{"formula": "quartz (O2Si)", "sg": "P3_221", "case": "+1.5% shear, axes [0001] and [11-20]", "xc": "DD-r2SCANH", "calculated smallest direct gap [eV]": 10.66, "expt.": "unstrained O2Si (P42/mnm): optical gap = 8.75 eV (single crystal, 290 K, optical absorption threshold)"}
{"formula": "SrCaAu2Pb2", "sg": "P-3m1", "case": "on the lattice of SrCaAu2Sn2", "xc": "r2SCAN meta-GGA", "calculated bandgap energy [eV]": 0.00}
{"formula": "tetragonal Cu4Ge3Sr", "sg": "P4/mmm", "xc": "r2SCAN meta-GGA", "mass per unit volume [g cm⁻³]": 6.831, "average nearest-neighbor distance [angstrom]": 2.553, "a-axis length [angstrom]": 4.196, "cell length c [angstrom]": 7.729, "avg. NN distance at the Cu site (4 neighbors) [angstrom]": 2.464}
{"formula": "trigonal Ga3InP3Sb", "sg": "P3m1", "xc": "GGA-PBEsol", "a-axis length [angstrom]": 4.032, "cell length c [angstrom]": 13.32, "mass per unit volume [g cm⁻³]": 4.769, "average nearest-neighbor distance [angstrom]": 2.421}
{"formula": "monoclinic Al2Ga2STe5", "sg": "Cm", "xc": "DFT-LDA", "remark": "doubtful: it includes the strain energy of another functional's geometry", "formation energy from the elements [eV/atom]": -0.41}
{"formula": "orthorhombic CaInPtSn", "sg": "Cmc2_1", "case": "at 2 gigapascals", "xc": "GGA-PBEsol", "calculated bandgap energy [eV]": 0.00}
{"formula": "orthorhombic AuRbS2", "sg": "Cmcm", "xc": "TPSS", "remark": "doubtful", "harmonic average of the effective mass of holes over crystal directions [mₑ]": 1.271}
{"formula": "rhombohedral AgPt7", "sg": "R-3m", "xc": "mBEEF", "remark": "doubtful: it includes the strain energy of another functional's geometry", "formation energy from the elements [eV/atom]": 0.03}
{"formula": "rhombohedral Co2Ni2RuSi10", "sg": "R3m", "case": "under uniaxial strain of +2.4% in the [0001] direction, other dimensions fixed", "xc": "GGA-PBEsol", "mean density of states in a window of roughly ±0.4 eV centred on EF [states/eV per atom]": 0.276, "elastic strain energy [meV/atom]": 6.787, "uniaxial stress σ (positive in tension) [GPa]": 6.995}
{"formula": "LuTaS4", "sg": "P2/c", "xc": "GGA-PBEsol", "CBM effective mass [mₑ]": 1.24}
{"formula": "CsKPdSi2", "sg": "P3m1", "case": "on the lattice of CsRbPdSi2", "xc": "DFT-LDA", "CBM effective mass [mₑ]": 0.33}
{"formula": "trigonal Au2F6Ti", "sg": "P-31m", "xc": "HSE06 hybrid DFT", "calculated smallest direct gap [eV]": 2.484}
{"formula": "monoclinic Pb2SSnSrTe3", "sg": "Pm", "case": "-1% [100] uniaxial strain", "xc": "GGA-PBEsol", "remark": "doubtful", "harmonic average of the effective mass of holes over crystal directions [mₑ]": 0.119}
{"formula": "tetragonal MnPd6Ta", "sg": "P4/mmm", "case": "at 5 gigapascals", "xc": "GGA-PBEsol", "mean density of states in a window of roughly ±0.2 eV centred on EF [states/eV per atom]": 0.321, "near-EF spin polarization [%]": 29.49, "max. atomic spin moment ms [μ_B]": 3.912, "magnetocrystalline anisotropy energy E_MCA (positive favors an easy axis) [meV/atom]": 0.002, "magnetocrystalline anisotropy energy density (positive for an easy axis) [MJ/m³]": 0.022, "orbital magnetic moment μL of the most magnetic species [μ_B]": 0.019}
{"formula": "tetragonal Co2Hf2InIr2Zn", "sg": "P-4m2", "xc": "PET-OMat-S (machine-learned potential)", "bulk elastic modulus [GPa]": 175}
{"formula": "CsNaPo", "sg": "P4/nmm", "xc": "GGA-PBEsol", "formation energy from the elements [eV/atom]": -0.89}
{"formula": "CGaV2 MAX phase", "xc": "r2SCAN+D3(BJ)-ATM+SOC", "calculated bandgap energy [eV]": 0.00}
{"formula": "powellite (CaMoO4)", "xc": "r2SCAN+rVV10", "calculated smallest direct gap [eV]": 3.779, "expt.": "band gap = 4.5 eV (tetragonal scheelite, single crystal, optical absorption)"}
{"formula": "monoclinic O6Sr2TiW", "sg": "C2/m", "case": "under uniaxial strain of -2.4% in the [100] direction, other dimensions fixed", "xc": "GGA-PBEsol", "mean density of states in a window of roughly ±0.2 eV centred on EF [states/eV per atom]": 0.270, "uniaxial stress σ (positive in tension) [GPa]": -7.954}
{"formula": "Hf3MoC3N", "sg": "Amm2", "xc": "BEEF-vdW", "mean density of states in a window of roughly ±0.2 eV centred on EF [states/eV per atom]": 0.353}
{"formula": "La2CoAg", "sg": "P21/m", "case": "+0.75% uniaxial strain along [010]", "xc": "GGA-PBEsol", "calculated bandgap energy [eV]": 0.00}
{"formula": "zinc-blende HgSe", "case": "+1.5% shear, axes [001] and [110]", "xc": "Stillinger-Weber (force field)", "elastic strain energy [meV/atom]": 0.450, "tangential stress [GPa]": 0.342}
{"formula": "MnRh5Cu2", "sg": "I4/mmm", "xc": "GGA-PBEsol", "magnetic moment per atom [μB/atom]": 0.22}
{"formula": "monoclinic CCa2Fe2Pb2", "sg": "C2/m", "case": "(001)-plane biaxial strain: -3%", "xc": "r2SCAN meta-GGA", "atomic volume [A^3/atom]": 19.7}
{"formula": "orthorhombic Ge4Mn4Y3", "sg": "Immm", "xc": "vdW-DF2", "mean density of states in a window of roughly ±0.4 eV centred on EF [states/eV per atom]": 0.934, "near-EF spin polarization [%]": -37.31, "max. atomic spin moment ms [μ_B]": 2.729}
{"formula": "FeCo3", "sg": "P63/mmc", "xc": "PET-OMat-S (machine-learned potential)", "bulk elastic modulus [GPa]": 142}
{"formula": "Cs2PbF2Br4", "sg": "C2/m", "xc": "vdW-DF-cx", "CBM effective mass [mₑ]": 0.51}
{"formula": "rhombohedral CrGe4Ti3", "sg": "R-3m", "xc": "SCAN+rVV10", "calculated bandgap energy [eV]": 0.00}
{"formula": "cubic CaNi3O4", "sg": "Pm-3n", "xc": "GGA-PBEsol", "formation energy from the elements [eV/atom]": -1.50}
{"formula": "orthorhombic PbS3Se2Zn4", "sg": "Imm2", "xc": "PET-MAD-S 1.6 (machine-learned potential)", "formation energy from the elements [eV/atom]": -0.81}
{"formula": "tetragonal BeGeLiNaSe4", "sg": "I-4", "xc": "revTPSS", "calculated smallest direct gap [eV]": 2.484}
{"formula": "trigonal AlInPSb", "sg": "P3m1", "case": "in the InGaPSb lattice", "xc": "SCAN", "calculated bandgap energy [eV]": 0.44}